Simulation summary

Q: What does r²SCAN+rVV10 give for rhombohedral Ba2F5 in R-3m?
A: The volume is 18 Å³ per atom.

Q: What does learned potential, on a structure that it relaxed and DFT didn't give for the (110) surface of tetragonal Fe3B in I-4 (slab: large)?
A: The adsorption energy of H by a learned potential, on a structure that it relaxed and DFT didn't is -0.476 eV.

Task: estimate the r²SCAN+U result for the (010) monoclinic CaMn3(P2O7)2 surface in P21/c.
Answer: ionization potential 7.2 eV

Task: estimate the r2SCAN meta-GGA result for cubic NbMo3 in Fm-3m.
Answer: net moment 0.0 μB per atom

Q: What does DFT (PBEsol) give for FeAl3Si2 in Pbcn?
A: The volume is 14 Å³ per atom.

Q: What does RPBE give for the (0001) Nb2InC MAX phase surface (remark: on the Nb side of (0001), next to Nb)?
A: The barrier to splitting adsorbed N2 in RPBE is 0.81 eV and the energy of N2's fragments side by side in RPBE is -3.97 eV.

Q: What does r²SCAN+rVV10 give for the (110) cubic Ga4Sb3As surface in P-43m?
A: The surface energy is 0.7 J/m².

Q: What does DD-r²SCANH with spin-orbit coupling give for hexagonal Sr2Sn3O8 in P63mc?
A: The calculated band gap is 5.2 eV.

Task: estimate the r2SCAN meta-GGA result for monoclinic Sr4Ir3O10 in P21/c.
Answer: shear modulus 42 GPa and Young's modulus 113 GPa

Task: estimate the r2SCAN meta-GGA result for orthorhombic TiRuSi in Ima2.
Answer: net moment 0.0 μB per atom

Task: estimate the r2SCAN meta-GGA result for the (100) surface of Ag3Ge5P6 in I-43m.
Answer: work function 4.7 eV

Task: estimate the r2SCAN meta-GGA result for rhombohedral CsPrS2 in R-3m.
Answer: density 4.39 g/cm³ and energy above competing phases -151 meV/atom

Task: estimate the r2SCAN meta-GGA result for monoclinic Cs3BAs2 in C2/c.
Answer: shear modulus 6 GPa and Young's modulus 17 GPa

When Sr5Ta4O15 (P-3m1) is measured, the band gap is 4.51 eV (powder, optical absorption).
Q: What does r2SCAN meta-GGA give for trigonal Sr5Ta4O15 in P-3c1?
A: The calculated band gap is 3.7 eV.

Task: estimate the HSE06+D3 result for CsDyHgTe3 in Cmcm (remark: 4f levels left out).
Answer: calculated band gap 1.7 eV

Task: estimate the HSE06 hybrid DFT result for chernovite-(Y) (YAsO4).
Answer: static permittivity 9